First-principles data

Formula & Space group & Functional & Remark & Volume [Å³ per atom] & measured \\
\hline
NdCuSi & P63/mmc & PBEsol+U+D3(BJ) & - & 18.8 & volume 20.01 Å³/atom (diffraction) \\
W6PdIr & Pm-3 & PET-OMat-S (machine-learned potential) & - & 15.9 & - \\
triclinic Cd2SnPbP3Sb & P1 & r2SCAN & - & 28.4 & - \\
tetragonal DyFeSi & P4/nmm & PBEsol+U & doubtful: the run may have ended in a false, metastable or unconverged electronic or spin state & 17.8 & - \\